wurtzite CuCl [P63mc]
functional: PET-MAD-S 1.6 (machine-learned potential)
V/N: 19.1 A^3/atom
expt.: volume 21.25 Å³/atom (diffraction)

MgGe₂ZrO₅ [P3m1], under biaxial strain of +0.75% in the (0001) plane
functional: rVV10
V/N: 15.5 A^3/atom